Computed values

When HfAgZn in #107 is calculated with PBEsol, the V/N is 17 Å³/atom.

We ran PBEsol on Cr3W in #12 (remark: doubtful: it relaxed to a cell whose proportions differ from the given one's by over 8%) and found that its V/N is 12 Å³/atom.

We ran PET-OMat-S (machine-learned potential) on Na2LaYTeS3 in #6 and found that its V/N is 27 Å³/atom.

We ran PBEsol on Rb2OsCl4Br2 in #139 and found that its V/N is 28 Å³/atom.

We ran r2SCAN on VWC2 in #123 and found that its V/N is 10 Å³/atom.

We ran SevenNet-l3i5 (machine-learned potential) on Mn2Ni4Au2N in #139 (remark: not the ground state) and found that its V/N is 13 Å³/atom.

We ran HSE06 on CaPb3O2Po2 in #74 and found that its V/N is 27 Å³/atom.

When Fe2Ga8AlIn in I4/m is calculated with PBEsol, the V/N is 16 Å³/atom.

When NiPt3Ag5 in Imm2 is calculated with r2SCAN, the V/N is 16 Å³/atom.

When Na5CuN2 in #139 is calculated with r2SCAN, the V/N is 23 Å³/atom.

We ran PET-OMat-S (machine-learned potential) on rutile TiO2 in P42/mnm and found that its V/N is 11 Å³/atom. In experiments on it, the volume is 10.39 Å³/atom (diffraction).

We ran r2SCAN on Ti6MoW3Rh2 in I4mm and found that its V/N is 15 Å³/atom.

When NaPoSe2 in #141 is calculated with r2SCAN, the V/N is 27 Å³/atom.

When La4AlSbS2 in #10 is calculated with r2SCAN, the V/N is 30 Å³/atom.

When BaPb3 in #166 is calculated with PBEsol, the V/N is 33 Å³/atom.

When BaPbTiSnO6 in #47 is calculated with HSE06, the V/N is 13 Å³/atom.

When NiO2 in #186 is calculated with HSE06+D3, the V/N is 10 Å³/atom.

When Zr2MoSi2 in #127 is calculated with r²SCAN+SOC, the V/N is 17 Å³/atom.

When HfZr2Ru3Co3Al3 in Imm2 is calculated with HISS, the V/N is 14 Å³/atom.

When MgSc2N in P63/mmc is calculated with r²SCAN+rVV10, the V/N is 18 Å³/atom.

When Sr2AsPF2 in Pm is calculated with r²SCAN+D3(BJ), the V/N is 20 Å³/atom.

When Mg3ZnAl3 in #176 is calculated with r2SCAN, the V/N is 18 Å³/atom.

We ran r2SCAN on Sc6HfZrO12 in #6 and found that its V/N is 11 Å³/atom.

We ran r2SCAN on Ba3In2Bi4 in #12 and found that its V/N is 39 Å³/atom.